Ag3PO4 in P-3m1, +1% uniaxial strain along [11-20]; HSE06; computed min. direct gap 2.391 eV; strain energy per atom 0.297 meV atom⁻¹; uniaxial stress (+ tensile, − compressive) 0.650 GPa
wolframite-type ScNbO4 in P2/c; GW (G0W0 from r²SCAN); computed min. direct gap 5.312 eV [experiment: band gap 4.8 eV (monoclinic wolframite-type, powder, UV-vis diffuse reflectance)]
CdZn4Te5 in Imm2; HISS; computed min. direct gap 2.393 eV
Ga₃AlN₄ in R3m, uniaxial [112̄0] strain of +0.8%; HSE06; computed min. direct gap 3.395 eV; strain energy per atom 0.674 meV atom⁻¹; uniaxial stress (+ tensile, − compressive) 2.419 GPa [experiment: Ga3AlN4 (alloy, P63mc): band gap 3.95 eV (film, 106 nm, 300 K, spectroscopic ellipsometry)]
Tl₂HgSiSe₄ in I4̄2m, under +3.6% shear between [110] and [001]; AM05; computed min. direct gap 0.797 eV
CaMgS₂ in P4/mmm; HSE06; computed min. direct gap 3.284 eV; mh* (harmonic average over directions) 0.462 m₀
LuCuO₂ in P6₃/mmc; HSE06; computed min. direct gap 4.126 eV
beta-white elemental phosphorus; DD-r²SCANH; computed min. direct gap 4.426 eV [experiment: band gap 1.9 eV (fibrous red phosphorus)]
SnPt₃S₈ in C2/m, using the SnPt₃Se₈ cell parameters; OFR2; computed min. direct gap 1.053 eV
BeSiSb2 in I-42d; r²SCAN50; computed min. direct gap 3.183 eV
Ca₂GeS₃ in P3̄m1, using the Ca₂SnS₃ cell parameters; r²SCAN; computed min. direct gap 2.197 eV
boron monosulfide (BS) in R3m; GW (G0W0 from r²SCAN); computed min. direct gap 4.647 eV
KAgTiF₆ in P312, using the KAgZrF₆ cell parameters; HSE06; computed min. direct gap 4.832 eV
beta-cristobalite silicon(IV) oxide in I4̄2d, -0.8% biaxial strain parallel to (001); r²SCANh; computed min. direct gap 7.490 eV; strain energy per atom 0.577 meV atom⁻¹; mean in-plane normal stress in the tension-positive convention -0.344 GPa [experiment: unstrained SiO2 (P42/mnm): optical gap 8.75 eV (single crystal, 290 K, optical absorption threshold)]
zinc metagermanate (ZnGeO₃) in R3̄, using the ZnSnO₃ cell parameters; WC; computed min. direct gap 1.121 eV
TaMnIrAl in F4̄3m, uniaxial [111] strain of +0.75%; HSE06; computed min. direct gap 1.453 eV; strain energy per atom 1.010 meV atom⁻¹; uniaxial stress (+ tensile, − compressive) 3.069 GPa